First-principles data

[r2SCAN+rVV10] monoclinic NbSiSeBr7 (C2): magnetization M = 0.00 μ_B/atom
[r²SCAN] tetragonal NaEuCu2F8 (I422): density ρ = 5.00 g/cm3, energy relative to the most stable decomposition products = -10 meV per atom, cohesive energy (E_coh) = 4.27 eV per atom
[r²SCAN] monoclinic Bi3CoOs3O13 (Cm): maximum on-site magnetic moment = 0.93 Bohr magnetons, magnetization = 0.08 T, magnitude of the spin polarisation P at the Fermi energy = 11 %, E(lowest non-FM order) − E(FM) = -74 meV per magnetic atom
[r²SCAN] tetragonal Na4NiO4 (P42/nmc): density ρ = 2.59 g/cm3, energy relative to the most stable decomposition products = 126 meV per atom, cohesive energy (E_coh) = 3.50 eV per atom
[r²SCAN] tetragonal BaSrB4C4 (I422): ΔHf = -0.32 eV per atom
[r²SCAN] ThNF (R-3m), gap: G0W0, wavelength: 589, thickness: 500: theoretical EP at the smallest direct gap = 0.04 eV
[GGA-PBE] orthorhombic CuPtAsS2 (Cmc21): volume per atom = 17.9 Å³/atom; vs experiment: volume 17.45 Å³/atom (diffraction)
[r2SCAN+U] orthorhombic CdGaCrF5 (Pmmm): maximum on-site magnetic moment = 2.92 Bohr magnetons, magnetization = 0.00 T, E(lowest non-FM order) − E(FM) = -30.7 meV per magnetic atom